1. CaFe2O4-type In$_{2}$O$_{4}$Sr: r²SCANh atomic volume 13.2 A^3/atom [lab value: volume = 13.10 Å³/atom (diffraction)]
2. BeCo$_{3}$U$_{2}$ in P6$_{3}$/mmc, (10-10) facet, spin polarisation off: DFT (PBEsol) vacuum work function 3.84 eV
3. C$_{5}$Sc$_{4}$Ta$_{2}$ in P1: r2SCAN meta-GGA (remark: the magnetic order is undecided) net spin moment 0.05 Bohr magnetons per atom
4. Ba$_{24}$BiIn$_{15}$P$_{32}$ in P1: HSEsol theoretical band gap with SOC 1.09 eV, D$_{calc}$ 4.87 g/cc
5. Cd$_{8}$Mg$_{7}$P$_{32}$Si$_{16}$Sn in P2: HSEsol theoretical bandgap 0.57 eV
6. Ta2Ga2C in P63/mmc: r2SCAN meta-GGA G 93 GPa, Young modulus 235 GPa
7. Cs2ZrO3 in Cmcm: HSE06 hybrid DFT theoretical bandgap 5.40 eV
8. Co$_{2}$CuHf$_{3}$InSb$_{2}$ in Imm2: HSE06 hybrid DFT theoretical bandgap 0.85 eV
9. AlCd$_{2}$CuTe$_{4}$ in I-42m: r²SCAN+rVV10 ΔH$_{f}$ -0.44 eV atom⁻¹
10. CaCsO$_{4}$P in I-4, (110) facet: r2SCAN meta-GGA E$_{surf}$ 0.57 J m⁻²
11. Cr2VBO6 in Pna21, (110) surface: r2SCAN meta-GGA E$_{surf}$ 1.74 J m⁻²
12. O$_{6}$SSi$_{3}$ in P2$_{1}$, (100) facet: r2SCAN meta-GGA E$_{surf}$ 1.10 J m⁻²